DFT results

FePd<sub>6</sub>Sb (space group P4/mmm) was studied in DFT (PBEsol), where its lattice constant a equals 3.924 Å, its unit-cell parameter c equals 7.799 Å, its volumetric mass density equals 11.29 g/cm³, its nearest-neighbor distance averaged over all atoms equals 2.723 Å, its minimum distance from Fe to its nearest neighbors equals 2.705 Å and its longest Fe–neighbour distance in the first coordination sphere equals 2.775 Å.
CaLaZn (space group I4mm) (under uniaxial strain of +1.6% in the [100] direction) was studied in DFT (PBEsol), where its volume per atom equals 29.2 Å^3/atom.
Within PET-OMat-S (machine-learned potential), CoMnNi<sub>4</sub> (space group Pm) is found to have a min. optical phonon freq. at Γ (imag. as negative) of 119.1 cm⁻¹.
Ga4Li3RbH4 (space group Pm) was studied in DFT-LDA (remark: doubtful: it includes the strain energy of another functional's geometry), where its formation energy from the elements equals -0.22 eV/atom.
Within DFT (PBEsol), WCr2PtN (space group P4/mmm) is found to have an electronic DOS in a window of about ±0.4 eV centered on the Fermi energy of 0.935 states/eV per atom, a Hill shear modulus of 154.0 GPa, an E<sub>Hill</sub> of 388.7 GPa, a largest single-site spin moment (m<sub>max</sub>) of 0.988 μB, a Poisson's ratio (Voigt–Reuss–Hill average) of 0.262 and an aggregate compressional wave velocity V<sub>P</sub> of 5.872 km/s.
ordered Mg<sub>0.5</sub>Cd<sub>0.5</sub>S (space group P3m1) ((10-10) biaxial strain, ε = +1%) was studied in HSE06 hybrid DFT, where its volume per atom equals 24.3 Å^3/atom.
Within DFT (PBEsol), InGaAlSb<sub>3</sub> (space group Cm) (under uniaxial strain of +3% in the [001] direction) is found to have a min. optical phonon freq. at Γ (imag. as negative) of 44.41 cm⁻¹.
Within PET-OMAD-S (machine-learned potential), Sr (space group Im-3m) (+1.5% biaxial strain in the (111) plane, other dimensions held) is found to have a strain energy E<sub>s</sub> of 2.449 meV per atom and an average in-plane normal stress (+ tensile, − compressive) of 0.498 GPa.
CaPbTe<sub>2</sub> (space group P4/mmm) (lattice fixed to that of CaSnTe<sub>2</sub>) was studied in vdW-DF-cx, where its harmonic average of the effective mass of holes over crystal directions equals 0.112 m₀, its Poisson's ratio (Voigt–Reuss–Hill average) equals 0.286, its aggregate compressional wave velocity V<sub>P</sub> equals 3.405 km/s, its transverse wave speed c<sub>T</sub> in a polycrystalline solid equals 1.862 km/s and its Debye temperature Θ<sub>D</sub> from the average sound velocity equals 194.7 K.
Within r2SCAN meta-GGA, CuInSe<sub>2</sub> (space group R-3m) ((0001) biaxial strain, ε = -1.5%) is found to have a lattice constant a of 3.812 Å, a unit-cell parameter c of 18.98 Å, a volumetric mass density of 7.015 g/cm³, a nearest-neighbor distance averaged over all atoms of 2.674 Å, a minimum distance from In to its nearest neighbors of 2.788 Å and a longest In–neighbour distance in the first coordination sphere of 2.788 Å. When unstrained CuInSe2 (chalcopyrite, I-42d) is measured, the density is 5.77 g/cm³.
Nb<sub>4</sub>InGaC<sub>2</sub> (space group P-6m2) was studied in DFT (PBEsol), where its volume per atom equals 14.8 Å^3/atom.
C5H4Br2OS2 (space group C2/c) (at 4 GPa) was studied in optB88-vdW, where its conduction-band effective mass equals 0.89 m₀.
Within HSE06+D3(BJ), Se (space group C222<sub>1</sub>) is found to have a calculated E<sub>g</sub> (direct) of 2.064 eV. Experiment gives Se (P3221) a smallest direct gap of 1.95 eV (at an unstated temperature).
Within HSE06+D3(BJ), HfMo<sub>2</sub>S<sub>8</sub> (space group P-3m1) is found to have a calculated E<sub>g</sub> (direct) of 1.236 eV.
Zn7HgSe7Te (space group P3m1) (-1% uniaxial strain along [0001]) was studied in r2SCAN meta-GGA, where its strain energy E<sub>s</sub> equals 0.840 meV per atom and its uniaxial stress (+ tensile, − compressive) equals -1.025 GPa.
Within PET-OMat-S (machine-learned potential), PtAl4Ga (space group P4/mmm) is found to have a Hill shear modulus of 43.26 GPa, an E<sub>Hill</sub> of 111.5 GPa, an elastic tensor component C<sub>11</sub> of 146.7 GPa, an elastic tensor component C<sub>12</sub> of 53.20 GPa, an elastic tensor component C<sub>13</sub> of 65.26 GPa and an elastic tensor component C<sub>33</sub> of 129.7 GPa.
Zn<sub>2</sub>InSn<sub>2</sub> (space group I4/mmm) was studied in DFT (PBEsol) (remark: without LO-TO splitting), where its highest-frequency Γ mode without LO–TO splitting equals 171 cm⁻¹.
Sc2SbS (space group R-3m) (on the lattice of Sc2BiS) was studied in SevenNet-l3i5 (machine-learned potential), where its elastic tensor component C<sub>44</sub> equals 26.59 GPa, its Poisson's ratio (Voigt–Reuss–Hill average) equals 0.348, its aggregate compressional wave velocity V<sub>P</sub> equals 5.054 km/s, its transverse wave speed c<sub>T</sub> in a polycrystalline solid equals 2.439 km/s and its Debye temperature Θ<sub>D</sub> from the average sound velocity equals 290.0 K.
Within SevenNet-0 (machine-learned potential), KUF<sub>6</sub> (space group R-3) is found to have an elastic tensor component C<sub>44</sub> of 2.98 GPa, a Poisson's ratio (Voigt–Reuss–Hill average) of 0.392, an aggregate compressional wave velocity V<sub>P</sub> of 2.041 km/s, a transverse wave speed c<sub>T</sub> in a polycrystalline solid of 0.861 km/s and a Debye temperature Θ<sub>D</sub> from the average sound velocity of 110.7 K.
Within rVV10, ordered Si<sub>0.5</sub>Ge<sub>0.5</sub>S<sub>2</sub> (space group P-3m1) is found to have a calculated E<sub>g</sub> (direct) of 0.955 eV.
K<sub>2</sub>TaBr<sub>6</sub> (space group Fm-3m) (under uniaxial strain of +1.2% in the [110] direction) was studied in r²SCAN+SOC, where its electronic DOS in a window of about ±0.2 eV centered on the Fermi energy equals 0.856 states/eV per atom.
Within DFT (PBEsol), Mg<sub>2</sub>SnCdS<sub>4</sub> (space group C2/m) is found to have a formation energy from the elements of -0.95 eV/atom.
Cs<sub>2</sub>AuSb (space group Cmcm) was studied in evGW0@r²SCAN, where its calculated energy band gap equals 2.00 eV.
Fe<sub>9</sub>Al<sub>2</sub>Pt (space group P-3m1) was studied in PET-OMat-S (machine-learned potential), where its bulk modulus B<sub>0</sub> equals 141 GPa.